DFT results

formula, space group, experiment, theory, remark, result
Sc₂O₂Se, P3̄m1, -, GGA-PBEsol, -, theoretical density 4.765 g/cm3; mean nearest-neighbour distance 2.246 angstrom; a 3.550 angstrom; mean bond length between the Sc site and its 4 nearest neighbours 2.113 angstrom
Cs₂RbSbF₆, Fm3̄m, -, r²SCAN, -, theoretical density 4.270 g/cm3; mean nearest-neighbour distance 2.488 angstrom; a 9.701 angstrom; mean bond length between the Sb site and its 6 nearest neighbours 2.193 angstrom
SnPtO4, Fdd2, -, r²SCAN, -, theoretical density 9.054 g/cm3; mean nearest-neighbour distance 2.015 angstrom; a 9.254 angstrom; length of lattice vector b 9.342 angstrom; unit cell dimension c 6.412 angstrom; mean Pt–neighbor distance (6 nearest neighbors) 2.023 angstrom
RbLiBr₂, R3̄m, -, r²SCAN, -, theoretical density 3.501 g/cm3; mean nearest-neighbour distance 3.004 angstrom; a 4.293 angstrom; unit cell dimension c 22.49 angstrom; mean bond length between the Li site and its 6 nearest neighbours 2.884 angstrom
Mg5SeS2Te2, Imm2, -, r²SCAN, -, theoretical density 3.151 g/cm3; mean nearest-neighbour distance 2.540 angstrom; a 4.271 angstrom; length of lattice vector b 21.55 angstrom; unit cell dimension c 5.955 angstrom; mean Se–neighbor distance (4 nearest neighbors) 2.588 angstrom
SrAu₂O₂, I4₁/amd, -, HSE06, -, theoretical density 9.580 g/cm3; mean nearest-neighbour distance 2.109 angstrom; a 5.917 angstrom; unit cell dimension c 10.17 angstrom; mean bond length between the Au site and its 2 nearest neighbours 2.030 angstrom
SrPb₂O₂F₂, C2/m, -, r²SCAN+rVV10, -, theoretical density 7.154 g/cm3; mean nearest-neighbour distance 2.324 angstrom; a 13.02 angstrom; length of lattice vector b 3.637 angstrom; unit cell dimension c 6.273 angstrom; conventional unit-cell parameter β 116.6 °
ZrPdNiAl, F4̄3m, -, r²SCAN, -, theoretical density 7.635 g/cm3; mean nearest-neighbour distance 2.715 angstrom; a 6.270 angstrom; mean bond length between the Al site and its 8 nearest neighbours 2.715 angstrom
Pt₅Ga, P6̄2m, -, r²SCAN, -, theoretical density 19.09 g/cm3; mean nearest-neighbour distance 2.764 angstrom; a 4.792 angstrom; unit cell dimension c 4.571 angstrom; mean bond length between the Ga site and its 12 nearest neighbours 2.780 angstrom
BaPd₂, P6/mmm, -, GGA-PBEsol, -, theoretical density 7.769 g/cm3; mean nearest-neighbour distance 2.829 angstrom; a 4.426 angstrom; unit cell dimension c 4.412 angstrom; mean bond length between the Pd site and its 3 nearest neighbours 2.555 angstrom
ZrWMo, I4mm, -, r²SCAN, -, theoretical density 11.63 g/cm3; mean nearest-neighbour distance 2.762 angstrom; a 3.227 angstrom; unit cell dimension c 10.18 angstrom; mean bond length between the W site and its 13 nearest neighbours 2.973 angstrom
CaGa₂Sb₂O₇, R32, -, HSE06, -, theoretical density 4.614 g/cm3; mean nearest-neighbour distance 1.907 angstrom; a 5.348 angstrom; unit cell dimension c 23.32 angstrom; mean bond length between the Sb site and its 3 nearest neighbours 1.963 angstrom
Ti₆Ga₂BC, C2/m, -, r²SCAN, -, theoretical density 5.177 g/cm3; mean nearest-neighbour distance 2.252 angstrom; a 10.66 angstrom; length of lattice vector b 3.175 angstrom; unit cell dimension c 8.517 angstrom; conventional unit-cell parameter β 90.17 °
Ti₆InSn, P6̄m2, -, r²SCAN, -, theoretical density 6.040 g/cm3; mean nearest-neighbour distance 2.921 angstrom; a 5.892 angstrom; unit cell dimension c 4.761 angstrom; mean bond length between the Sn site and its 12 nearest neighbours 2.939 angstrom
TaCo, Pm3̄m, -, r²SCAN, not the ground state, theoretical density 13.76 g/cm3; mean nearest-neighbour distance 2.659 angstrom; a 3.071 angstrom; mean bond length between the Ta site and its 8 nearest neighbours 2.659 angstrom
AgSbTe2, R-3m, "a = 4.295, c = 21.073 Å (neutron powder diffraction); AgSbTe2 (Fm-3m): density 7.12 g/cm³ (composition may be Ag19Sb29Te52)", GGA-PBEsol, -, theoretical density 7.465 g/cm3; mean nearest-neighbour distance 2.967 angstrom; a 4.282 angstrom; unit cell dimension c 20.37 angstrom; mean bond length between the Sb site and its 6 nearest neighbours 3.069 angstrom